FeMgIn3 (Pm-3m) was studied in r²SCAN (remark: not the ground state; doubtful), where its mean atomic volume equals 24.1 A^3/atom.

SrCaTe4 (P4/nbm, #125) was studied in r²SCAN, where its mean atomic volume equals 33.4 A^3/atom.

Y2Mn2CSi2 (C2/m, #12) (spin-paired calculation) was studied in PBEsol, where its mean atomic volume equals 15.2 A^3/atom.

VMo2NbO8 (P2/m, #10) ((100)-plane biaxial strain: +0.5%) was studied in r²SCAN, where its mean atomic volume equals 10.9 A^3/atom.

SrHOBr (C2/m) was studied in SevenNet-l3i5 (machine-learned potential), where its mean atomic volume equals 21.6 A^3/atom.

Within r²SCAN+SOC, La4BiAs2Te (P2/m, #10) is found to have a mean atomic volume of 32.5 A^3/atom.

In3Al2N4As (Imm2, #44) ((001)-plane biaxial strain: +1.6%) was studied in PBEsol, where its mean atomic volume equals 15.5 A^3/atom.

Within r²SCAN, CoAu5In2Bi2 (P3m1, #156) (at 2 GPa) is found to have a mean atomic volume of 21.4 A^3/atom.

Within r²SCAN+D3(BJ), AgCuZn4 (C2/m) (-1.5% biaxial strain in the (100) plane) is found to have a mean atomic volume of 13.5 A^3/atom.

Within AM05, LiAg2SbSe4 (P-42m) is found to have a mean atomic volume of 33.1 A^3/atom.

PdIn5 (P4/mmm, #123) (uniaxially strained by -1.5% along [110]) was studied in r²SCAN+rVV10, where its mean atomic volume equals 24.6 A^3/atom.

Within SevenNet-0 (machine-learned potential), ScAgSe2 (P-421m, #113) is found to have a mean atomic volume of 22.4 A^3/atom.

Within SevenNet-l3i5 (machine-learned potential), Cu2CoAl3 (P4/mmm, #123) (remark: doubtful: it relaxed to a cell whose proportions differ from the given one's by over 8%) is found to have a mean atomic volume of 13.0 A^3/atom.

Within PBEsol, TaNbBi2P2 (Pm, #6) is found to have a mean atomic volume of 20.2 A^3/atom.

Within PBEsol, CaCu2S2 (P-3m1, #164) is found to have a mean atomic volume of 16.7 A^3/atom.

Within r²SCAN, V6TeSe (R-3) is found to have a mean atomic volume of 13.8 A^3/atom.

Si2GeC3 (Cm) (-1.6% biaxial strain in the (100) plane) was studied in r²SCAN, where its mean atomic volume equals 10.5 A^3/atom.

ZrTi2C3 (Immm, #71) was studied in r²SCAN, where its mean atomic volume equals 11.2 A^3/atom.

Within HSE12s, AuIn2 (I4/mcm, #140) is found to have a mean atomic volume of 22.3 A^3/atom. As measured, AuIn2 (Fm-3m) has a volume of 22.91 Å³/atom (diffraction).

NaCl-type SrO ((110)-plane biaxial strain: +2%) was studied in SCAN, where its mean atomic volume equals 17.7 A^3/atom. As measured, unstrained SrO (Fm-3m) has a volume of 17.19 Å³/atom (298 K, diffraction).

Within PET-OMat-S (machine-learned potential), SrAuIn (Pnma) (+2.25% biaxial strain in the (001) plane) is found to have a mean atomic volume of 27.4 A^3/atom.

Within PET-OMat-S (machine-learned potential), Mn2Fe2Ni3 (R3m, #160) (at 10 GPa) is found to have a mean atomic volume of 10.2 A^3/atom.

Gd3MgCd12 (P-6m2, #187) was studied in PET-OMat-S (machine-learned potential), where its mean atomic volume equals 24.1 A^3/atom.

Within PET-OMat-S (machine-learned potential), Sc2YAlN4 (P4mm, #99) is found to have a mean atomic volume of 11.9 A^3/atom.